Simulation summary

When topaz-OH (Al₂SiO₄(OH)₂) (Pnma, No. 62) is calculated with optB88-vdW, the isotropic modulus of rigidity is 104 GPa, the polycrystalline Young's modulus E is 255 GPa, the isotropic Poisson's ratio is 0.225, the elastic stiffness c11 is 334 GPa, the elastic stiffness c12 is 79.9 GPa and the elastic stiffness c13 is 116 GPa.
We ran optB86b-vdW on half-Heusler MnPtSn and found that its magnetic moment is 1.20 μB/atom. In experiments on it, the saturation moment per atom is 1.17 μB (ground state).
We ran AM05, under hydrostatic pressure on huanzalaite (MgWO₄) and found that its B0 is 136 GPa. As measured, it has a bulk modulus of 144 GPa (single crystal, high-pressure single-crystal diffraction of Macavei and Schulz).
When GaNb4S8 (F-43m) is calculated with r2SCAN meta-GGA, the atomization energy per atom is 5.21 eV/atom.